First-principles data

r2SCAN gives lithium niobite (LiNbO₂) in P6₃/mmc, #194 (+2% uniaxial strain along [11-20]) a calculated lowest direct band-gap energy E_dir of 1.615 eV.
WC predicts that half-Heusler TiPtGe (+0.75% uniaxial strain along [110]) has a calculated lowest direct band-gap energy E_dir of 1.759 eV.
HSE06 gives Rb4HCl2Br in P2/m (+1% uniaxial strain along [100], other dimensions held) a calculated lowest direct band-gap energy E_dir of 4.648 eV, a strain energy of 0.250 meV atom⁻¹ and a uniaxial stress (tension positive) of 0.216 GPa.
PBEsol gives PbBiO2F in P21/m (-1.5% uniaxial strain along [001]) a calculated lowest direct band-gap energy E_dir of 2.446 eV.
HSE06+D3 predicts that AgNCO in Cmcm, #63 (+2% biaxial strain in the (100) plane) (remark: doubtful: it relaxed to a cell whose proportions differ from the given one's by over 8%) has a calculated lowest direct band-gap energy E_dir of 3.587 eV, a strain energy of 1.124 meV atom⁻¹ and a half-trace of the in-plane stress tensor (compression negative) of 0.562 GPa.
SCAN gives InGa₃P₃Sb in Pm, #6 (+6.75% shear strain between [010] and [100]) (remark: doubtful: the gap is so narrow that the bands may be crossed or inverted) a calculated lowest direct band-gap energy E_dir of 0.189 eV.
r²SCAN+rVV10 predicts that NaAsS₂ in Pm, #6 has a calculated lowest direct band-gap energy E_dir of 0.655 eV. Experiment gives NaAsS2 (P21/c) a band gap of 2.23 eV.
GLLB-SC predicts that Ag₃As₁₁ in Cm, #8 (+2% biaxial strain in the (001) plane, other dimensions held) has a calculated lowest direct band-gap energy E_dir of 1.206 eV.
HSE06 predicts that GaAl₂N₃ in P6₃mc, #186 (at 8 GPa) has a calculated lowest direct band-gap energy E_dir of 4.881 eV. As measured, GaAl2N3 (alloy, P63mc) has a band gap of 4.87 eV (film, optical transmittance and reflectance).
r2SCAN predicts that HfSiC2 in P3m1 (+1% uniaxial strain along [0001], other dimensions held) has a calculated lowest direct band-gap energy E_dir of 1.573 eV.
M06 gives Sc₂S₂Se in Immm, #71 (+2% uniaxial strain along [001]) a calculated lowest direct band-gap energy E_dir of 3.282 eV.
LDA predicts that LaBiO₃ in R-3, #148 (at 2 GPa) has a calculated lowest direct band-gap energy E_dir of 2.698 eV.